DFT results

When a 2D sheet of alpha-SnS (1 layer) is calculated with HSE06@PBE, the calculated electronic band gap is 2.1 eV. Measurements on SnS (orthorhombic monolayer, Pnma) find an optical gap of 1.4 eV (monolayer, UV-visible absorption).